formula	space group	case	measured	theory	remark	result
fcc Al	-	pressurized to 9 GPa	Al (Fm-3m) at ambient pressure: plasma energy 14.76 eV (Drude parameter), product of resistivity and mean free path 7.6 10⁻¹⁶ Ω m² (single crystal, by Fuchs' model, residual resistivity against thickness)	GGA-PBE	-	DOS within ~0.2 eV of E<sub>F</sub> 0.367 states/eV per atom; average v<sub>F</sub> 14.68 10⁵ m/s; ħω_p (directional average) 12.36 eV; bulk resistivity × MFP, directional mean 5.056 10⁻¹⁶ Ω m²
L11 PtCu	R-3m	-	-	r2SCAN+rVV10	-	DOS within ~0.2 eV of E<sub>F</sub> 0.391 states/eV per atom; average v<sub>F</sub> 7.983 10⁵ m/s
rock salt LaS	Fm-3m, #225	pressurized to 2 GPa	-	PBE+D3	-	DOS within ~0.2 eV of E<sub>F</sub> 0.542 states/eV per atom; average v<sub>F</sub> 7.269 10⁵ m/s; ħω_p (directional average) 5.920 eV; bulk resistivity × MFP, directional mean 10.89 10⁻¹⁶ Ω m²
hcp Y	P63/mmc	-	-	GGA-PBE	-	DOS within ~0.2 eV of E<sub>F</sub> 1.982 states/eV per atom; average v<sub>F</sub> 2.579 10⁵ m/s; ħω_p (directional average) 3.947 eV; in-plane Drude plasma frequency 3.300 eV; ħω_p,c 4.995 eV; bulk resistivity × MFP, directional mean 10.40 10⁻¹⁶ Ω m²
rock salt TiC	Fm-3m, #225	(001)-plane biaxial strain: +1.2%	-	r²SCAN	-	DOS within ~0.2 eV of E<sub>F</sub> 0.131 states/eV per atom; ħω_p (directional average) 3.756 eV; in-plane Drude plasma frequency 3.766 eV; ħω_p,c 3.736 eV; bulk resistivity × MFP, directional mean 24.02 10⁻¹⁶ Ω m²; resistivity–mean free path product in the basal plane 24.12 10⁻¹⁶ Ω m²
face-centered cubic Ir	-	(001)-plane biaxial strain: -1.5%	Ir (Fm-3m): product of resistivity and mean free path 3.8 10⁻¹⁶ Ω m² (film, 295 K, by Fuchs' model, Fuchs-Sondheimer fit of resistivity against thickness)	GGA-PBE	-	DOS within ~0.2 eV of E<sub>F</sub> 0.924 states/eV per atom; average v<sub>F</sub> 7.856 10⁵ m/s; ħω_p (directional average) 10.73 eV; in-plane Drude plasma frequency 10.65 eV; ħω_p,c 10.88 eV; bulk resistivity × MFP, directional mean 3.655 10⁻¹⁶ Ω m²
TiAl<sub>3</sub>	P4/mmm, #123	-	-	PBEsol+SOC	-	DOS within ~0.2 eV of E<sub>F</sub> 0.770 states/eV per atom
RbO<sub>2</sub>	I4/mmm, #139	-	-	PBE+D3	-	DOS within ~0.2 eV of E<sub>F</sub> 2.049 states/eV per atom; average v<sub>F</sub> 0.898 10⁵ m/s; shear modulus (VRH average) 7.15 GPa; Hill Young's modulus E<sub>H</sub> 18.97 GPa; elastic tensor component C<sub>11</sub> 28.75 GPa; elastic tensor component C<sub>12</sub> 20.00 GPa
Cu<sub>2</sub>Al<sub>3</sub>	P-3m1, #164	+2% equibiaxial strain in (0001), other strain components zero	-	GGA-PBEsol	-	DOS within ~0.2 eV of E<sub>F</sub> 0.280 states/eV per atom; ħω_p (directional average) 6.146 eV; in-plane Drude plasma frequency 6.392 eV; ħω_p,c 5.622 eV; bulk resistivity × MFP, directional mean 12.30 10⁻¹⁶ Ω m²; resistivity–mean free path product in the basal plane 11.55 10⁻¹⁶ Ω m²
rock salt TiN	Fm-3m, #225	pressurized to 5 GPa	-	r²SCAN	-	DOS within ~0.2 eV of E<sub>F</sub> 0.401 states/eV per atom; average v<sub>F</sub> 7.393 10⁵ m/s
V<sub>3</sub>Ge	Pm-3n, #223	at the lattice parameters of V<sub>3</sub>Sn	-	GGA-PBEsol	-	DOS within ~0.2 eV of E<sub>F</sub> 1.524 states/eV per atom
LuN<sub>2</sub>	Fm-3m, #225	-	-	AM05	-	DOS within ~0.2 eV of E<sub>F</sub> 1.213 states/eV per atom; average v<sub>F</sub> 3.590 10⁵ m/s
NaAlSi	P4/nmm, #129	-	-	GGA-PBEsol	-	DOS within ~0.2 eV of E<sub>F</sub> 0.145 states/eV per atom; shear modulus (VRH average) 20.57 GPa; Hill Young's modulus E<sub>H</sub> 53.18 GPa; elastic tensor component C<sub>11</sub> 72.07 GPa; elastic tensor component C<sub>12</sub> 50.33 GPa; elastic tensor component C<sub>13</sub> 20.02 GPa
B2 CoAl	-	-	-	LDA	-	DOS within ~0.2 eV of E<sub>F</sub> 0.432 states/eV per atom; average v<sub>F</sub> 3.239 10⁵ m/s; ħω_p (directional average) 4.082 eV; bulk resistivity × MFP, directional mean 16.66 10⁻¹⁶ Ω m²
B2 LuHg	-	-	-	LDA	-	DOS within ~0.2 eV of E<sub>F</sub> 0.794 states/eV per atom; average v<sub>F</sub> 4.559 10⁵ m/s
B1 LaP	-	-	-	MS2	doubtful	DOS within ~0.2 eV of E<sub>F</sub> 0.048 states/eV per atom
TaNbMoC<sub>2</sub>	R3m, #160	-	-	GGA-PBE	-	DOS within ~0.2 eV of E<sub>F</sub> 0.512 states/eV per atom
Sb<sub>2</sub>AlNAs<sub>2</sub>	I-4m2, #119	-	-	SCAN	-	DOS within ~0.2 eV of E<sub>F</sub> 0.360 states/eV per atom
Pb	I4<sub>1</sub>/amd, #141	-	-	r²SCAN	-	DOS within ~0.2 eV of E<sub>F</sub> 0.567 states/eV per atom
ZrAl<sub>3</sub>	Pm-3m, #221	at the lattice parameters of ZrIr<sub>3</sub>	-	PW91	-	DOS within ~0.2 eV of E<sub>F</sub> 0.418 states/eV per atom; average v<sub>F</sub> 7.425 10⁵ m/s
CsCl-type PdIn	-	-	-	GGA-PBEsol	-	DOS within ~0.2 eV of E<sub>F</sub> 0.348 states/eV per atom; average v<sub>F</sub> 10.30 10⁵ m/s; shear modulus (VRH average) 33.57 GPa; Hill Young's modulus E<sub>H</sub> 93.09 GPa; ħω_p (directional average) 7.814 eV; bulk resistivity × MFP, directional mean 8.798 10⁻¹⁶ Ω m²
HfMoTi2N4	P4mm	-	-	r²SCAN	-	DOS within ~0.2 eV of E<sub>F</sub> 0.479 states/eV per atom
Ni<sub>2</sub>AgGe	Fm-3m, #225	-	-	LDA	-	DOS within ~0.2 eV of E<sub>F</sub> 0.580 states/eV per atom; average v<sub>F</sub> 5.659 10⁵ m/s
TiVSi<sub>2</sub>	P4/mmm, #123	-	-	GGA-PBE	-	DOS within ~0.2 eV of E<sub>F</sub> 0.750 states/eV per atom; average v<sub>F</sub> 2.829 10⁵ m/s
TiNb<sub>2</sub>Ru<sub>3</sub>	P4/mmm, #123	-	-	r²SCAN	-	DOS within ~0.2 eV of E<sub>F</sub> 0.917 states/eV per atom; ħω_p (directional average) 5.283 eV; in-plane Drude plasma frequency 5.431 eV; ħω_p,c 4.976 eV; bulk resistivity × MFP, directional mean 7.754 10⁻¹⁶ Ω m²; resistivity–mean free path product in the basal plane 8.205 10⁻¹⁶ Ω m²
4H-Au	P6<sub>3</sub>/mmc, #194	-	-	LDA	-	DOS within ~0.2 eV of E<sub>F</sub> 0.290 states/eV per atom; average v<sub>F</sub> 13.05 10⁵ m/s
B2 BePd	-	-	-	r²SCAN	-	DOS within ~0.2 eV of E<sub>F</sub> 0.402 states/eV per atom
LaRu<sub>2</sub>	Fd-3m, #227	at the lattice parameters of LaAl<sub>2</sub>	-	SCAN	-	DOS within ~0.2 eV of E<sub>F</sub> 1.396 states/eV per atom
PtCuAl<sub>4</sub>	I422, #97	-	-	RPBE	doubtful	DOS within ~0.2 eV of E<sub>F</sub> 0.397 states/eV per atom
antiperovskite La<sub>3</sub>AlN	-	at the lattice parameters of La<sub>3</sub>InN	-	GGA-PBEsol	-	DOS within ~0.2 eV of E<sub>F</sub> 0.518 states/eV per atom
gray antimony (Sb)	-	uniaxial [1-100] strain of +0.5%	-	PBE+D3(BJ)	doubtful	DOS within ~0.2 eV of E<sub>F</sub> 0.090 states/eV per atom
hcp Li	P6<sub>3</sub>/mmc, #194	uniaxial [0001] strain of +3%	unstrained Li (Im-3m): plasma energy 6.4 eV (by fitting optical data), plasma energy 6.4 eV (Drude fit to optical data)	GGA-PBEsol	-	DOS within ~0.2 eV of E<sub>F</sub> 0.488 states/eV per atom; average v<sub>F</sub> 7.819 10⁵ m/s; ħω_p (directional average) 6.501 eV; in-plane Drude plasma frequency 6.587 eV; ħω_p,c 6.326 eV; bulk resistivity × MFP, directional mean 9.773 10⁻¹⁶ Ω m²